DFT-r2SCAN gives monoclinic ordered Zr0.5Ti0.5Ge0.5Si1.5 [C2] (uniaxial strain ε = +2.4% along [001]) a unit-cell parameter a of 5.016 Å, a unit-cell parameter b of 8.565 Å, a c-axis lattice parameter of 5.184 Å, a ρ_calc of 5.118 g/cm³, a mean distance to the closest neighbouring atom of 2.640 Å and a shortest Ge nearest-neighbour distance of 2.610 Å.
DFT-r2SCAN gives rhombohedral Mg2LaBiO6 [R3] (R3-ordered, unlike-pair fraction 100%) a V/N of 12.6 Å³/atom.
DFT-HSE06 predicts that Li3TaO4 [Pmn21] (at 7.5 GPa) has a V/N of 9.8 Å³/atom. Measurements on Li3TaO4 (C2/c) at ambient pressure find a volume of 9.43 Å³/atom (293 K, diffraction).
rSCAN gives tetragonal NaAlSiO4 [I-4] a formation energy per atom of -3.03 eV atom⁻¹. In experiments on NaAlSiO4 (nepheline, P63), the formation enthalpy is -2090.4 kJ/mol (298 K).
rev-vdW-DF2+SOC gives trigonal MnAs2Se2 [P-3m1] a calculated E_gap of 0.00 eV.
DFT-PBEsol gives tetragonal Fe7Sn [I4/mmm] a near-Fermi-level density of states (DOS, window half-width ≈ 0.2 eV) of 0.862 states/eV per atom, a spin polarisation near the Fermi level of -9.25 %, a largest local spin magnetic moment μ_spin of 2.442 μ_B, a magneto-crystalline anisotropy energy per atom (positive values indicate an easy axis) of 0.051 meV atom⁻¹, a MCA energy density (+ easy axis, − easy plane) of 0.673 MJ/m³ and a μ_orb of the most magnetic element of 0.057 μ_B.
DFT-PBEsol predicts that trigonal In4Sn4BiSb3 [P3m1] has a V/N of 28.8 Å³/atom.
DFT-PBEsol gives orthorhombic SrAuSn2 [Cmcm] (uniaxial strain ε = -1% along [100]) a V/N of 26.8 Å³/atom.
DFT-PBEsol gives tetragonal W3ReO12 [I4mm] a V/N of 13.7 Å³/atom.
SevenNet-0 (machine-learned potential) predicts that CaReF6 [R-3] (-0.8% uniaxial strain along [0001]) (remark: doubtful) has an E(ε) − E(0) of 0.073 meV atom⁻¹ and a uniaxial tensile stress (negative in compression) of -0.145 GPa.
DFT-r2SCAN gives tetragonal Rb2TiWN4 [I-4] (under biaxial strain of -1% in the (001) plane) a V/N of 18.4 Å³/atom.
DFT-r2SCAN predicts that triclinic KPH [P1] (uniaxial strain ε = +3% along [100]) (remark: doubtful: this method may have relaxed the cell to another structure than the given one) has a hole conductivity effective mass (directional harmonic mean) of 2.090 m_e, an E(ε) − E(0) of 1.040 meV atom⁻¹ and a uniaxial tensile stress (negative in compression) of 0.496 GPa.